Computed values

Calculations on TaPbCSn (P3m1) with rev-vdW-DF2 yield a volume of 20.2 Å³/atom. With PET-OMat-S (machine-learned potential), we obtain for In4Ga2SbAs5 (C2) a volume of 28.7 Å³/atom. Calculations on W2MoO9 (Cmmm) with DFT-PBEsol yield a volume of 14.9 Å³/atom. With DFT-PBE, we obtain for MgZnO2 (P3m1) a volume of 12.2 Å³/atom. With Stillinger-Weber (force field), we obtain for Cd6Se5Te (P3m1) a volume of 28.7 Å³/atom. With DFT-PBE, we obtain for Ba2ZrPbO6 (P4/mmm) a volume of 15.7 Å³/atom. Calculations on InBAsP (Pmn2_1) (ε_biax = -2.4% in the (001) plane) with PET-OMAD-S+D3(BJ) (machine-learned potential) yield a volume of 17.6 Å³/atom. With DFT-PBE, we obtain for rock-salt AgF (Fm-3m) a volume of 15.8 Å³/atom. When it is measured, the volume is 14.89 Å³/atom (diffraction). Calculations on Sr2HfZrO6 (P4/mbm) with DFT-PBEsol yield a volume of 13.6 Å³/atom. Calculations on La2RuScO6 (I4/m) with MACE-MPA-0 (machine-learned potential) yield a volume of 13.0 Å³/atom. With DFT-PBEsol, we obtain for Cs2Pb2Cl3IBr2 (Pmm2) (ε_biax = +1% in the (001) plane) a volume of 40.0 Å³/atom. With DFT-PBEsol, we obtain for PbGe2WO8 (Cmm2) a volume of 11.5 Å³/atom. Calculations on HfGeO4 (R-3m) with DFT-r2SCAN yield a volume of 9.9 Å³/atom. In the lab, HfGeO4 (I41/a) shows a volume of 10.34 Å³/atom (diffraction). With DFT-PBEsol, we obtain for Cu2SnSiO6 (R3) a volume of 10.1 Å³/atom. Calculations on Sn (Pm-3m) with optB86b-vdW yield a volume of 28.7 Å³/atom. As measured, Sn (I41/amd) has a volume of 27.06 Å³/atom (298 K, diffraction). Calculations on BaAlGeH (P3m1) with DFT-PBEsol yield a volume of 20.6 Å³/atom. Experiment gives it a volume of 21.32 Å³/atom (300 K, diffraction).